When gamma-TiCu (P4/nmm) (-1% biaxial strain in the (100) plane) is calculated with PET-OMat-S (machine-learned potential), the volume is 14 Å³ per atom. As measured, unstrained TiCu (P4/nmm) has a volume of 14.22 Å³/atom (diffraction).